First-principles data

Within rVV10, CdHgO₂ (space group #59) is found to have a ρ of 9.946 g/cm3, an average nearest-neighbour interatomic distance of 2.388 angstrom, a cell parameter a of 3.451 angstrom, a unit cell dimension b of 4.801 angstrom, a length of lattice vector c of 6.953 angstrom and an average distance from Hg to its 2 nearest neighbors of 2.402 angstrom.
Within r2SCAN meta-GGA, Ti₃Nb₂AlRu₆ (space group #12) is found to have a ρ of 9.062 g/cm3, an average nearest-neighbour interatomic distance of 2.646 angstrom, a cell parameter a of 8.727 angstrom, a unit cell dimension b of 6.176 angstrom, a length of lattice vector c of 6.904 angstrom and a cell angle beta (conventional cell) of 108.5 degrees.
BeHf (space group #63) was studied in r2SCAN meta-GGA, where its ρ equals 10.00 g/cm3, its average nearest-neighbour interatomic distance equals 2.450 angstrom, its cell parameter a equals 3.340 angstrom, its unit cell dimension b equals 9.976 angstrom, its length of lattice vector c equals 3.737 angstrom and its average Hf-site bond length (13 nearest neighbors) equals 2.951 angstrom.
Ti₄S₃Se₃Te₂ (space group #156) was studied in rVV10, where its ρ equals 4.660 g/cm3, its average nearest-neighbour interatomic distance equals 2.546 angstrom, its cell parameter a equals 3.576 angstrom, its length of lattice vector c equals 25.09 angstrom and its average Ti-site bond length (6 nearest neighbors) equals 2.589 angstrom.
Within r2SCAN meta-GGA, Bi₂OSe₂ (space group #36) is found to have a ρ of 7.826 g/cm3, an average nearest-neighbour interatomic distance of 2.479 angstrom, a cell parameter a of 4.017 angstrom, a unit cell dimension b of 15.82 angstrom, a length of lattice vector c of 7.905 angstrom and an avg. 1NN shell distance (Se site) of 3.145 angstrom.
vacancy-ordered double perovskite Cs₂TeI₆ was studied in HSE06 hybrid DFT, where its ρ equals 4.460 g/cm3, its average nearest-neighbour interatomic distance equals 3.222 angstrom, its cell parameter a equals 11.98 angstrom and its avg. 1NN shell distance (I site) equals 2.932 angstrom. When it is measured, the density is 4.7 g/cm³ (cubic) and a = 11.7 Å (K2PtCl6 type, X-ray powder diffraction).
Within HSE06 hybrid DFT, Ba₂Ga₄TeSe₇ (space group #6) is found to have a ρ of 4.819 g/cm3, an average nearest-neighbour interatomic distance of 2.566 angstrom, a cell parameter a of 6.367 angstrom, a unit cell dimension b of 11.59 angstrom, a length of lattice vector c of 6.547 angstrom and a cell angle beta (conventional cell) of 118.4 degrees.
Within r2SCAN meta-GGA, Ca4Cl5F3 (space group Pm) is found to have a ρ of 2.783 g/cm3, an average nearest-neighbour interatomic distance of 2.507 angstrom, a cell parameter a of 6.890 angstrom, a unit cell dimension b of 3.894 angstrom, a cell angle beta (conventional cell) of 102.7 degrees and an average distance from F to its 3 nearest neighbors of 2.385 angstrom.
Ti₃WC₃N (space group #160) was studied in r2SCAN meta-GGA, where its ρ equals 7.829 g/cm3, its average nearest-neighbour interatomic distance equals 2.147 angstrom, its cell parameter a equals 3.044 angstrom, its length of lattice vector c equals 29.92 angstrom and its average W-site bond length (6 nearest neighbors) equals 2.165 angstrom.
CdSe (space group #225) (+1% biaxial strain in the (001) plane) was studied in r2SCAN meta-GGA, where its ρ equals 6.831 g/cm3, its average nearest-neighbour interatomic distance equals 2.822 angstrom, its distance from selenium to the closest atom in its first coordination shell equals 2.822 angstrom, its longest Se bond length in the first coordination shell equals 2.871 angstrom and its strain perpendicular to the (001) plane equals -0.741 %. Measurements on unstrained CdSe (P63mc) find a density of 5.66 g/cm³.
TaSe₂H (space group #160) was studied in HSE06+D3, where its ρ equals 8.362 g/cm3, its average nearest-neighbour interatomic distance equals 2.291 angstrom, its cell parameter a equals 3.399 angstrom, its length of lattice vector c equals 20.24 angstrom and its average Se-site bond length (6 nearest neighbors) equals 2.621 angstrom.
InAl2 (space group C2/m) was studied in DFT (PBEsol), where its ρ equals 4.810 g/cm3, its average nearest-neighbour interatomic distance equals 2.874 angstrom, its cell parameter a equals 4.284 angstrom, its unit cell dimension b equals 4.258 angstrom, its length of lattice vector c equals 6.643 angstrom and its cell angle beta (conventional cell) equals 105.9 degrees.
Within r2SCAN meta-GGA, ScCuSi (space group P-62m) is found to have a ρ of 4.902 g/cm3, an average nearest-neighbour interatomic distance of 2.561 angstrom, a cell parameter a of 6.383 angstrom, a length of lattice vector c of 3.934 angstrom and an average Cu-site bond length (4 nearest neighbors) of 2.486 angstrom. Measurements on ScCuSi (P-62m) find a density of 4.85 g/cm³ (Fe2P type, X-ray density, X-ray powder diffraction) and a = 6.426, c = 3.922 Å (Fe2P type, X-ray powder diffraction).
Within HSE06 hybrid DFT, RbNaMgZnAs2 (space group Pmm2) is found to have a ρ of 3.697 g/cm3, an average nearest-neighbour interatomic distance of 2.856 angstrom, an average distance from Mg to its 4 nearest neighbors of 2.656 angstrom and an average distance from Zn to its 4 nearest neighbors of 2.656 angstrom.
Within DFT (PBEsol), MgLa₂GaN (space group #123) is found to have a ρ of 5.819 g/cm3, an average nearest-neighbour interatomic distance of 2.536 angstrom, a cell parameter a of 5.059 angstrom, a length of lattice vector c of 4.302 angstrom and an average Ga-site bond length (12 nearest neighbors) of 3.406 angstrom.
Within r2SCAN meta-GGA, TiSi₄C₅ (space group #119) is found to have a ρ of 3.361 g/cm3, an average nearest-neighbour interatomic distance of 1.904 angstrom, a cell parameter a of 3.120 angstrom, a length of lattice vector c of 22.35 angstrom and an average Ti-site bond length (4 nearest neighbors) of 2.017 angstrom.
Nb2BC (space group Amm2) was studied in r2SCAN meta-GGA, where its ρ equals 7.915 g/cm3, its average nearest-neighbour interatomic distance equals 2.106 angstrom, its cell parameter a equals 3.095 angstrom, its unit cell dimension b equals 3.288 angstrom, its length of lattice vector c equals 8.602 angstrom and its average Nb-site bond length (7 nearest neighbors) equals 2.407 angstrom.
Within r2SCAN meta-GGA, MgRh2Zn (space group Fm-3m) is found to have a ρ of 8.803 g/cm3, an average nearest-neighbour interatomic distance of 2.626 angstrom, a cell parameter a of 6.064 angstrom and an average Zn-site bond length (8 nearest neighbors) of 2.626 angstrom.
Within r2SCAN meta-GGA, SrAuSb (space group P63/mmc) is found to have a ρ of 7.952 g/cm3, an average nearest-neighbour interatomic distance of 2.984 angstrom, a cell parameter a of 4.720 angstrom, a length of lattice vector c of 8.796 angstrom and an average Sb-site bond length (3 nearest neighbors) of 2.725 angstrom. In experiments on SrAuSb (P63/mmc), a = 4.672, c = 8.696 Å (diffraction).
CaPdBr₅ (space group #15) was studied in r2SCAN meta-GGA, where its ρ equals 4.253 g/cm3, its average nearest-neighbour interatomic distance equals 2.573 angstrom, its cell parameter a equals 9.529 angstrom, its unit cell dimension b equals 9.814 angstrom, its length of lattice vector c equals 9.751 angstrom and its cell angle beta (conventional cell) equals 110.8 degrees.
Within r2SCAN meta-GGA, ScTi₂PdN (space group #140) is found to have a ρ of 5.984 g/cm3, an average nearest-neighbour interatomic distance of 2.232 angstrom, a cell parameter a of 5.697 angstrom, a length of lattice vector c of 8.930 angstrom and an average Pd-site bond length (8 nearest neighbors) of 2.769 angstrom.
Co₃PtN (space group #221) (+1% biaxial strain in the (001) plane) was studied in r2SCAN meta-GGA, where its ρ equals 11.62 g/cm3, its average nearest-neighbour interatomic distance equals 2.055 angstrom, its distance from cobalt to the closest atom in its first coordination shell equals 1.881 angstrom, its longest Co bond length in the first coordination shell equals 1.914 angstrom and its strain perpendicular to the (001) plane equals -0.741 %.
Ta₄Cu₃ (space group #191) was studied in r2SCAN meta-GGA, where its ρ equals 14.33 g/cm3, its average nearest-neighbour interatomic distance equals 2.567 angstrom, its cell parameter a equals 4.925 angstrom, its length of lattice vector c equals 5.045 angstrom and its avg. 1NN shell distance (Ta site) equals 2.924 angstrom.
Within r2SCAN meta-GGA, Cu₃C (space group #167) is found to have a ρ of 7.552 g/cm3, an average nearest-neighbour interatomic distance of 1.943 angstrom, a cell parameter a of 4.603 angstrom, a length of lattice vector c of 14.57 angstrom and an average Cu-site bond length (2 nearest neighbors) of 1.943 angstrom.
LaTi2Zn (space group P4/mmm) was studied in r2SCAN meta-GGA, where its ρ equals 6.189 g/cm3, its average nearest-neighbour interatomic distance equals 2.842 angstrom, its cell parameter a equals 3.233 angstrom, its length of lattice vector c equals 7.704 angstrom and its average Ti-site bond length (13 nearest neighbors) equals 3.072 angstrom.
Within r2SCAN meta-GGA, Sr2Au3Sn (space group R-3m) is found to have a ρ of 10.14 g/cm3, an average nearest-neighbour interatomic distance of 3.045 angstrom, a cell parameter a of 6.019 angstrom, a length of lattice vector c of 13.85 angstrom and an average Au-site bond length (12 nearest neighbors) of 3.204 angstrom.
Rb₂K₂Sr₃CaBi₄ (space group #42) was studied in r2SCAN meta-GGA, where its ρ equals 4.176 g/cm3, its average nearest-neighbour interatomic distance equals 3.416 angstrom, its cell parameter a equals 11.33 angstrom, its unit cell dimension b equals 11.33 angstrom, its length of lattice vector c equals 17.20 angstrom and its avg. 1NN shell distance (Bi site) equals 3.503 angstrom.
Within DFT (PBEsol), Ba2InSi3 (space group Cm) is found to have a ρ of 4.907 g/cm3, an average nearest-neighbour interatomic distance of 2.771 angstrom, a cell parameter a of 12.26 angstrom, a unit cell dimension b of 4.392 angstrom, a length of lattice vector c of 7.425 angstrom and a cell angle beta (conventional cell) of 126.7 degrees.
Within r2SCAN meta-GGA, LaHgO₆I (space group #149) is found to have a ρ of 6.931 g/cm3, an average nearest-neighbour interatomic distance of 2.002 angstrom, a cell parameter a of 5.596 angstrom, a length of lattice vector c of 4.969 angstrom and an average La-site bond length (6 nearest neighbors) of 2.453 angstrom.
Within r2SCAN meta-GGA, Sn₂Y₂Cu₂As₃P (space group #8) is found to have a ρ of 5.835 g/cm3, an average nearest-neighbour interatomic distance of 2.589 angstrom, a cell parameter a of 15.96 angstrom, a unit cell dimension b of 4.083 angstrom, a length of lattice vector c of 7.047 angstrom and a cell angle beta (conventional cell) of 98.36 degrees.
Within r2SCAN meta-GGA, K2ScRuO6 (space group Amm2) is found to have a ρ of 3.437 g/cm3, an average nearest-neighbour interatomic distance of 2.018 angstrom, a cell parameter a of 3.779 angstrom, a unit cell dimension b of 7.431 angstrom, a length of lattice vector c of 11.02 angstrom and an avg. 1NN shell distance (Sc site) of 1.901 angstrom.
TiNI (space group #129) was studied in rVV10, where its ρ equals 5.200 g/cm3, its average nearest-neighbour interatomic distance equals 2.437 angstrom, its cell parameter a equals 3.644 angstrom, its length of lattice vector c equals 9.081 angstrom and its average Ti-site bond length (4 nearest neighbors) equals 2.024 angstrom.